DFT results

Task: estimate the SevenNet-0 (machine-learned potential) result for orthorhombic W3Nb (Pmm2).
Answer: formation energy -0.13 eV atom⁻¹

Task: estimate the DFT-PBEsol result for monoclinic Na3AgAu2F6 (C2/m).
Answer: average distance between Ag and its 2 nearest neighbours 2.083 Å and average distance between Au and its 2 nearest neighbours 2.003 Å

Q: What does MACE-MPA-0 (machine-learned potential) give for tetragonal Nb2Ni (I4/mcm) ((100) in-plane biaxial strain of +1.6%)?
A: The volume per atom is 16.2 Å³ per atom.

Q: What does WC give for tetragonal TaNO (I41md) ((001) in-plane biaxial strain of +1.5%)?
A: The calculated energy gap is 1.41 eV.
In the lab, unstrained TaNO (P21/c) shows a band gap of 2.4 eV (powder, diffuse reflectance).

Q: What does DFT (r2SCAN) give for BaPbWO6 (P312) (remark: doubtful)?
A: The m_h* (harmonic average over directions) is 4.928 m0.

Q: What does DFT (LDA) give for orthorhombic TiZr3 (Pmm2)?
A: The calculated energy gap is 0.00 eV.
Measurements on Ti0.25Zr0.75 (alloy, α (hcp), P63/mmc) find a band gap of 0 eV (a metal, no gap).

Q: What does DFT (r2SCAN) give for tetragonal BaLaTi2O6 (P4/mmm)?
A: The formation energy is -3.50 eV atom⁻¹.

Q: What does DFT-PBEsol give for orthorhombic ScTaIr2 (Cmmm)?
A: The lowest optical-branch frequency at the BZ center (negative for an imaginary mode) is -34.30 cm^-1.

Q: What does PET-OMat-S+D3(BJ) (machine-learned potential) give for trigonal HfSn4S6Se4 (P3m1) (+1.5% biaxial strain parallel to (0001), zero out-of-plane strain)?
A: The elastic strain energy is 4.905 meV atom⁻¹ and the average in-plane stress (σ_xx + σ_yy)/2 (tensile > 0) is 2.137 GPa.

Task: estimate the DFT-PBEsol result for Cd2Zn3S2Te3 (R3m) (+2.4% biaxial strain in the (0001) plane) (remark: without LO-TO splitting).
Answer: highest-frequency Γ mode without LO–TO splitting 306 cm^-1

Q: What does DFT (r2SCAN) give for HfCoP (P-62m)?
A: The formation energy is -1.00 eV atom⁻¹.

Task: estimate the DFT-PBEsol result for monoclinic RbNaZnS2 (C2/c) (lattice parameters set to CsNaZnS2 values).
Answer: lowest optical-branch frequency at the BZ center (negative for an imaginary mode) 32.07 cm^-1, mean electronic dielectric constant ε_∞ 4.092 and long-wavelength index of refraction (isotropic average) 2.023

Q: What does PBEsol+DMFT give for cubic ScRhTe (F-43m)?
A: The calculated energy gap is 0.56 eV.

Q: What does BEEF-vdW give for beta-SbO2?
A: The formation energy is -1.42 eV atom⁻¹.
In experiments on Sb2O4 (phase not stated), the formation enthalpy is -213 kcal/mol (298 K).

Task: estimate the PET-OMat-S (machine-learned potential) result for rhombohedral Zr2Ir3Cd2 (R-3m).
Answer: formation energy -0.52 eV atom⁻¹

Task: estimate the DFT-PBEsol result for hexagonal CdSe ((11-20) in-plane biaxial strain of -0.8%) (remark: without LO-TO splitting).
Answer: highest-frequency Γ mode without LO–TO splitting 188 cm^-1

Q: What does hybrid DFT (HSE06) give for rhombohedral LiFeZr2O6 (R3)?
A: The highest Γ-point phonon frequency of the simulation cell is 715.6 cm^-1 and the largest local spin magnetic moment μ_spin is 4.189 Bohr magnetons.

Task: estimate the hybrid DFT (HSE06) result for rock-salt BaTe ((001) in-plane biaxial strain of +0.75%).
Answer: calculated minimum vertical band gap 2.774 eV

Q: What does hybrid DFT (HSE06) give for rhombohedral LiAgTa2O6 (R3)?
A: The formation energy is -2.45 eV atom⁻¹.

Q: What does BLYP give for cubic ScRuNiIn (F-43m)?
A: The density of states within about 0.2 eV of the Fermi energy is 0.424 states/eV per atom, the average v_F is 3.448 10⁵ m/s, the polycrystalline shear modulus in the Voigt-Reuss-Hill approximation is 44.57 GPa, the Young's modulus (Voigt–Reuss–Hill average) is 119.1 GPa, the elastic tensor component C11 is 163.2 GPa and the elastic tensor component C12 is 100.0 GPa.

Task: estimate the mBEEF result for tetragonal RbNaZnSe2 (I-4m2).
Answer: formation energy -1.02 eV atom⁻¹

Task: estimate the DFT-PBEsol result for rhombohedral KNbSe3 (R-3) (remark: without LO-TO splitting).
Answer: highest-frequency Γ mode without LO–TO splitting 267 cm^-1

Q: What does HSE06+D3(BJ) give for triclinic AgAuBr2Cl2 (P-1) (-4.5% biaxial strain parallel to (001), zero out-of-plane strain)?
A: The calculated energy gap is 1.22 eV.

Q: What does PET-OMat-S (machine-learned potential) give for tetragonal AgInSnTe4 (I-4)?
A: The polycrystalline shear modulus in the Voigt-Reuss-Hill approximation is 12.14 GPa, the Young's modulus (Voigt–Reuss–Hill average) is 30.47 GPa, the elastic tensor component C11 is 28.74 GPa, the elastic tensor component C12 is 14.47 GPa, the elastic tensor component C13 is 16.44 GPa and the elastic tensor component C33 is 36.19 GPa.

Task: estimate the DFT (r2SCAN) result for Ag2HgSnS4 (I-42m).
Answer: m_h* (harmonic average over directions) 0.178 m0

Task: estimate the DFT-PBEsol result for monoclinic ScInAl2N4 (P2/m).
Answer: long-wavelength index of refraction (isotropic average) 2.762

Task: estimate the MACE-MPA-0 (machine-learned potential) result for YNi3Au2 (P6/mmm).
Answer: volume per atom 16.5 Å³ per atom

Q: What does DD-RSH-CAM give for monoclinic GaAlB2N4 (Pm)?
A: The calculated minimum vertical band gap is 6.131 eV.

Task: estimate the DFT (r2SCAN) result for rhombohedral InAl3PSb3 (R3m) (lattice parameters set to GaAl3PSb3 values) (remark: without LO-TO splitting).
Answer: highest-frequency Γ mode without LO–TO splitting 444 cm^-1

Task: estimate the DFT-PBEsol result for rhombohedral SrLa2HfO6 (R3).
Answer: formation energy -3.38 eV atom⁻¹

Task: estimate the SevenNet-0 (machine-learned potential) result for tetragonal WCo2Ni (I4/mmm).
Answer: polycrystalline shear modulus in the Voigt-Reuss-Hill approximation 70.76 GPa, Young's modulus (Voigt–Reuss–Hill average) 193.3 GPa, elastic tensor component C11 285.2 GPa, elastic tensor component C12 221.5 GPa, elastic tensor component C13 213.4 GPa and elastic tensor component C33 295.9 GPa

Task: estimate the hybrid DFT (HSE06) result for MoGe2C3 (P3m1).
Answer: K_0 207 GPa